Computed values

HfZrTi₂O₈ [Pm, no. 6] by MACE-MPA-0+D3(BJ) (machine-learned potential) -> cell volume per atom 18 Å^3/atom
TiVO₄ [Pnc2, no. 30] by WC -> cell volume per atom 10 Å^3/atom
PbAs2O6 [P-31m] by DFT-PBE -> cell volume per atom 13 Å^3/atom
CaZnCu₄O₆ [Pmm2, no. 25] by LDA+U -> cell volume per atom 10 Å^3/atom
α-caesium chloride [Pm-3m, no. 221] by MACE-MPA-0 (machine-learned potential) -> cell volume per atom 37 Å^3/atom [measured: volume = 35.04 Å³/atom (diffraction)]
ordered InSb₀.₂₅P₀.₇₅ [P-43m, no. 215] by WC -> cell volume per atom 27 Å^3/atom
CuAu-ordered GaSb₀.₅As₀.₅ [P-4m2, no. 115] by DFT-PBE -> cell volume per atom 27 Å^3/atom
AlGaO₃ [R-3, no. 148] by DFT (LDA) -> cell volume per atom 9 Å^3/atom